cubic BaSnO3 (Pm-3m), -0.5% uniaxial strain along [001] / DFT (r2SCAN) / volume per atom: 14.1 Å^3/atom [lab value: unstrained BaSnO3 (Pm-3m): volume 13.87 Å³/atom (diffraction)]
Bi1 La2 O6 Ti1 (R3), pressure: 4 GPa / MACE-MPA-0+D3(BJ) (machine-learned potential) (remark: doubtful: it relaxed to a cell whose proportions differ from the given one's by over 8%) / volume per atom: 13.9 Å^3/atom
In1 La2 N5 Sc2 (C2/m) / DFT-LDA / volume per atom: 13.9 Å^3/atom
B2 In1 N4 Y1 (Cm), pressure: 10 GPa / DFT (PBEsol) / volume per atom: 10.1 Å^3/atom
In2GaAlN4 (P3m1), P3m1 order with 20% unlike pairs / GFN1-xTB (tight binding) / volume per atom: 15.0 Å^3/atom
ordered W0.25Mo0.75S2 (Imm2), under biaxial strain of +1.2% in the (010) plane / GFN1-xTB (tight binding) (remark: doubtful: it relaxed to a cell whose proportions differ from the given one's by over 8%) / volume per atom: 17.9 Å^3/atom
ordered PbTi0.5Zr0.5O3 (P4/mmm) / SevenNet-l3i5 (machine-learned potential) / volume per atom: 13.7 Å^3/atom
Ge5 Si1 (Imm2) / DFT (r2SCAN) / volume per atom: 22.3 Å^3/atom
bismuth selenide bromide (Pnma), -1.6% strain applied along the [100] axis / PET-OMat-S+D3(BJ) (machine-learned potential) / volume per atom: 29.4 Å^3/atom
Al1 B5 N6 (P-62m) / GFN1-xTB (tight binding) / volume per atom: 10.3 Å^3/atom
B4 Dy4 Fe13 (Cmmm) / DFT (PBE) / volume per atom: 14.1 Å^3/atom
Ba1 F4 Pb1 (R-3m) / DFT (PBE) / volume per atom: 19.2 Å^3/atom
Cs2LiBiBr6 (P4/mmm) / revPBE+D3(BJ) / volume per atom: 36.4 Å^3/atom
Hf5 O2 P5 (C2/m) / AM05 / volume per atom: 16.1 Å^3/atom
Fe3 Mn2 Ni3 Pt4 (Amm2), -3% strain applied along the [001] axis / MACE-MPA-0 (machine-learned potential) / volume per atom: 13.2 Å^3/atom
WC-type tantalum(IV) carbide (P-6m2) / PET-MAD-S 1.6 (machine-learned potential) / volume per atom: 11.6 Å^3/atom [lab value: TaC (Fm-3m): volume 11.04 Å³/atom (diffraction)]